Compound	Space group	System	Functional	Remark	Result	experimental value
Hf2VB6	R-3m, no. 166	-	WC	doubtful: it includes the strain energy of another functional's geometry	ΔE_mix vs. P6/mmm HfB2 and P6/mmm VB2 70.06 meV/atom	-
TiTaGe2	P4mm, no. 99	-	DFT (PBEsol)	-	θD^el 386.7 K	-
In4P3Sb	P-43m, no. 215	-	PET-OMAD-S (machine-learned potential)	-	VRH shear modulus G 27.63 GPa; isotropic Young's modulus in the Voigt–Reuss–Hill (VRH) scheme 71.31 GPa; elastic stiffness constant C11 81.16 GPa; elastic stiffness constant C12 44.45 GPa; elastic stiffness constant C44 36.35 GPa; Poisson's ratio (Hill) 0.290	-
AuSb2 (gold diantimonide)	Pa-3, no. 205	-	DFT (PBE)	-	mean atomic volume 26.0 Å³ per atom	volume = 24.60 Å³/atom (diffraction)
CoAgAl2	Fm-3m, no. 225	-	r2SCAN meta-GGA	-	density of states within about 0.2 eV of the Fermi energy 0.555 states/eV per atom; ⟨vF⟩ 5.383 10⁵ m/s; VRH shear modulus G 48.53 GPa; isotropic Young's modulus in the Voigt–Reuss–Hill (VRH) scheme 131.3 GPa; elastic stiffness constant C11 177.0 GPa; elastic stiffness constant C12 135.5 GPa	-
AlBNAs	R3m, no. 160	-	SCAN	-	lowest zone-centre optic mode frequency (negative when imaginary) 181.3 1/cm	-
MgMoN2	P6_3/mmc, no. 194	under biaxial strain of +1% in the (0001) plane	PET-MAD-S 1.6 (machine-learned potential)	-	mean atomic volume 9.8 Å³ per atom	unstrained MgMoN2 (P63/mmc): volume = 9.68 Å³/atom (298 K, diffraction)
CdZn2S3	P3m1	-	WC	-	computed Eg 1.37 eV	-
PtAuCu6	Fm-3m, no. 225	-	EAM (force field)	-	K0 121 GPa	-
HfMoN	P3m1, no. 156	-	r2SCAN meta-GGA	-	formation energy -0.85 eV atom⁻¹	-
SrRh2	Fd-3m	-	r2SCAN meta-GGA	-	density of states within about 0.2 eV of the Fermi energy 1.047 states/eV per atom; direction-averaged Drude plasma frequency 4.489 eV; bulk resistivity × MFP, directional mean 9.447 10⁻¹⁶ Ω m²	-
MoPdSi2	P4/mmm, no. 123	-	PET-OMat-S (machine-learned potential)	-	VRH shear modulus G 32.89 GPa; isotropic Young's modulus in the Voigt–Reuss–Hill (VRH) scheme 92.70 GPa; elastic stiffness constant C11 224.5 GPa; elastic stiffness constant C12 185.8 GPa; elastic stiffness constant C13 98.66 GPa; elastic stiffness constant C33 314.3 GPa	-